DFT results

formula  space group  system  theory  remark  result  experimental value
HfZr2WN4  P3m1  at a pressure of 4.5 GPa  LDA  -  density of states within about 0.2 eV of the Fermi level 0.447 states/eV per atom  -
ZrTaGe2Si2  C2  -  SevenNet-0 (machine-learned potential)  -  lowest optical phonon at the zone centre (negative if imaginary) 83.01 cm⁻¹  -
B2 FeRh  Pm-3m  -  PBEsol  -  net moment 2.10 μB/atom  saturation moment per atom = 1.85 μB (CsCl-type, polycrystal, 52.0 at.% Rh; high-temperature ferromagnetic phase, extrapolated to 0 K, magnetization)
vanadium nitride  P63mc  -  PET-MAD-S 1.6 (machine-learned potential)  -  volume 10.7 Å³/atom  VN (Fm-3m): volume = 8.77 Å³/atom (diffraction)
PbSi3C2Ge2  P3m1  at 6 GPa  rev-vdW-DF2  -  volume 15.6 Å³/atom  -
Hf4AuCu  C2/m  -  PBE  -  density of states within about 0.2 eV of the Fermi level 0.493 states/eV per atom  -
B5P2As2Sb  I-4m2  -  PET-OMAD-S+D3(BJ) (machine-learned potential)  -  shear modulus (Hill average) 106.5 GPa; Young's modulus (Hill average) 255.6 GPa; elastic constant C11 299.2 GPa; elastic constant C12 45.06 GPa; elastic constant C13 83.63 GPa; elastic constant C33 256.0 GPa  -
MoVS4  P-6m2  -  LDA  -  density of states within about 0.2 eV of the Fermi level 0.493 states/eV per atom; spin polarisation near the Fermi level -13.28 %; largest spin moment on one atom 0.252 μB  -
V5B2Si  I4/mcm  +1.6% biaxial strain in the (100) plane  r²SCAN  -  density of states within about 0.4 eV of the Fermi level 0.442 states/eV per atom; energy relative to the unstrained cell 9.189 meV/atom; mean in-plane stress, positive in tension 8.132 GPa  -
Li2Nb3S6Te  Amm2  -  PET-OMAD-S (machine-learned potential)  without LO-TO splitting  top optical phonon 423 cm-1  -
gamma-titanium aluminide  P4/mmm  under biaxial strain of -2.4% in the (100) plane  LDA  without LO-TO splitting  top optical phonon 340 cm-1  -
NiFe2  Fm-3m  -  PBE  without LO-TO splitting  top optical phonon 261 cm-1  -
InFeO3  R-3  -  PBE  -  hole mass (harmonic mean over directions) 1.933 m_e; largest spin moment on one atom 3.684 μB  -
YSc2GaN4  P4/mmm  +1.5% biaxial strain in the (001) plane  PBE  -  lattice constant a 3.341 Å; lattice constant c 8.868 Å; density 5.108 g/cm³; mean distance to the nearest neighbour 2.134 Å; shortest distance from Sc to its first shell of neighbours 2.065 Å; longest distance from Sc to its first shell of neighbours 2.369 Å  -
Mo4S5Te3  Pm  -  PBE+rVV10L  -  computed band gap 0.20 eV  -
InAlO3  C2/m  -  HSE06@PBE  -  computed band gap 3.57 eV  -